First-principles data

cubic Li6MgCl8 [No. 225], biaxial ε∥ = -2.25%, (110) plane
functional: DFT (r2SCAN)
volume per atom: 17.4 Å³ per atom

monoclinic HfTa2Nb4N7 [No. 8], biaxial ε∥ = +0.5%, (001) plane
functional: PET-MAD-S 1.6 (machine-learned potential)
volume per atom: 11.0 Å³ per atom

t-Te
functional: PET-MAD-S 1.6 (machine-learned potential)
remark: doubtful: it relaxed to a cell whose proportions differ from the given one's by over 8%
volume per atom: 36.5 Å³ per atom
experiment: volume 34.00 Å³/atom (diffraction)

CaH2O2 [P-3m1]
functional: CHGNet 0.3.0+D3(BJ) (machine-learned potential)
volume per atom: 10.6 Å³ per atom
experiment: volume 10.97 Å³/atom (298 K, diffraction)

orthorhombic MgGaB2C2 [No. 25]
functional: revTPSS
volume per atom: 10.7 Å³ per atom

orthorhombic Ba4MgZnAs4 [No. 23], biaxial ε∥ = -1.5%, (001) plane
functional: PET-OMat-S (machine-learned potential)
volume per atom: 31.4 Å³ per atom

cubic BaCaLuAsO6 [No. 216]
functional: DFT-PBE
volume per atom: 13.2 Å³ per atom

CdBiO2Cl [P21/m], -0.5% uniaxial strain along [001]
functional: MACE-MPA-0+D3(BJ) (machine-learned potential)
volume per atom: 19.0 Å³ per atom
experiment: unstrained CdBiO2Cl (P21/m): volume 18.65 Å³/atom (293 K, diffraction)

tetragonal Ga3P2As [No. 115], under uniaxial strain of +1.5% in the [100] direction
functional: PET-OMAD-S (machine-learned potential)
volume per atom: 21.1 Å³ per atom

tetragonal KCuTiN2 [No. 115]
functional: PET-MAD-S 1.6 (machine-learned potential)
volume per atom: 16.0 Å³ per atom

SnSi4 [R3m], -2.4% biaxial strain in the (0001) plane
functional: DFT-PBEsol
volume per atom: 21.8 Å³ per atom

hexagonal GeSe [No. 186]
functional: rev-vdW-DF2
volume per atom: 28.6 Å³ per atom
experiment: GeSe (Pnma): volume 22.91 Å³/atom (diffraction)

orthorhombic TaMo6 [No. 69]
functional: EAM (force field)
volume per atom: 15.9 Å³ per atom

ThTi2O6 [C2/c], -1% uniaxial strain along [010]
functional: PET-MAD-S 1.6 (machine-learned potential)
volume per atom: 12.1 Å³ per atom
experiment: unstrained ThTi2O6 (C2/c): volume 12.07 Å³/atom (diffraction)

trigonal HgCdSe2 [No. 156], P = 1 GPa
functional: PBEsol+D3(BJ)
volume per atom: 27.3 Å³ per atom

monoclinic In2GaAlO6 [No. 8]
functional: DFT (LDA)
volume per atom: 11.3 Å³ per atom